Simulation summary

## HSe2Ta (space group R3m, rhombohedral), isolated sheet, 1 layer thick
HSE12s results
electron affinity: 3.49 eV

## ordered PbS0.6Se0.4 (space group I4/mmm, tetragonal), (110) face, d_slab = 6.0 Å
PBEsol results
electron affinity: 3.03 eV

## ordered Hg0.6Zn0.4Se0.2Te0.8 (space group Imm2, orthorhombic), (010) face, d_slab = 8.9 Å
r²SCAN results
electron affinity: 4.12 eV

## AuCoO2 (space group R-3m, rhombohedral), (11-20) face, d_slab = 7.2 Å
HISS results
electron affinity: 3.93 eV

## K2RbSb3Sn (space group Cm, monoclinic), (010) face, d_slab = 8.6 Å
HSE06 results
electron affinity: 3.28 eV

## UO3 (space group P212121), (100) surface, 7.8 Å film
r²SCAN results
electron affinity: 5.73 eV

## AsCoSc2 (space group Amm2, orthorhombic), (110) face, d_slab = 7.8 Å
r2SCAN+rVV10 results
electron affinity: 3.76 eV

## Cs2SnCl6 (space group P-3m1), (10-10) surface, 12.5 Å film
r2SCAN+SOC results
electron affinity: 3.26 eV

## Cd2PbSe4Zn (space group Cm, monoclinic), (010) face, d_slab = 4.2 Å
HSE06 results
electron affinity: 2.75 eV

## Cu4S4Zr (space group I-42m, tetragonal), (001) face, d_slab = 10.7 Å
PBEsol results
electron affinity: 4.74 eV

## stannite Cu2HgSiTe4, (100) face, d_slab = 12.2 Å
HSE06 results
electron affinity: 4.63 eV

## ordered LaP0.5As0.5 (space group P4/mmm, tetragonal), (110) face, d_slab = 12.1 Å
r²SCAN results
electron affinity: 3.70 eV

## CdHg4S6Zn (space group Cm, monoclinic), (010) face, d_slab = 18.4 Å
HISS results
electron affinity: 4.85 eV

## Ge2PtSe2Te2 (space group C2/m, monoclinic), isolated sheet, 3 monolayers
LDA results
electron affinity: 5.22 eV

## CdSe3Zn2, neutral zinc on the cadmium site in a sheet, supercell size: 36 atoms
HSE06 results
electron affinity: 3.47 eV

## HgPb2Sr4 (space group R-3m, rhombohedral), (11-20) face, d_slab = 8.5 Å
PBEsol results
electron affinity: 3.02 eV

## CsKPdH4 (space group I-4m2), (100) surface, 15.2 Å film
HSE06 results
electron affinity: 1.57 eV

## copper aluminium diselenide (space group R3m, rhombohedral), (11-20) face, d_slab = 5.9 Å
PBEsol results
electron affinity: 5.04 eV

## Ag2SiTe3 (space group P21/c, monoclinic), (010) face, d_slab = 7.3 Å
PBEsol results
electron affinity: 4.56 eV

## ordered Hf0.5Zr0.5SSe (space group P21/m, monoclinic), isolated sheet, 1 layer thick
r2SCAN+D3(BJ) results
electron affinity: 5.12 eV

## Ti2GeO6 (space group P42/mnm), (001) surface, 13.2 Å film
PBEsol results
electron affinity: 4.55 eV

## BiSbSe2Te (space group R3m), sheet, 2 layers
HSE06@PBE results
electron affinity: 4.56 eV

## γ-InSe (space group R3m), sheet, 2 layers
PBEsol+D3 results
electron affinity: 4.58 eV
lab value: InSe (layered, R3m): electron affinity = 4.45 eV (few layers)

## aluminum oxide (space group C2/c, monoclinic), (001) face, d_slab = 11.6 Å
sX-LDA results
electron affinity: 2.40 eV
lab value: Al2O3 (phase not stated): electron affinity = 1.35 eV

## La2LuO6Sc (space group P3m1, trigonal), (11-20) face, d_slab = 5.6 Å
r²SCAN results
electron affinity: 1.08 eV

## CdPb2S2Se (space group P1, triclinic), (010) face, d_slab = 8.4 Å
r²SCAN results
electron affinity: 3.57 eV

## matlockite-type BaFI (space group P4/nmm), (100) surface, 13.8 Å film
LDA results
electron affinity: 1.70 eV

## CdGeK2Se4 (space group I-4, tetragonal), (100) face, d_slab = 3.8 Å
HSE06 results
electron affinity: 3.28 eV

## Cs2Cd2SPo2 (space group C2/m), (010) surface, 4.7 Å film
HSE06 results
electron affinity: 2.48 eV

## CdHg2S3 (space group Imm2, orthorhombic), (010) face, d_slab = 12.4 Å
vdW-DF3-opt2 results
electron affinity: 5.27 eV

## CdHg2SeTe2 (space group Cmc21, orthorhombic), (010) face, d_slab = 3.9 Å
HSE12s results
electron affinity: 3.79 eV

## Hf2SeTe3 (space group Pm), sheet, 1 layer
r2SCAN+D3(BJ) results
electron affinity: 4.83 eV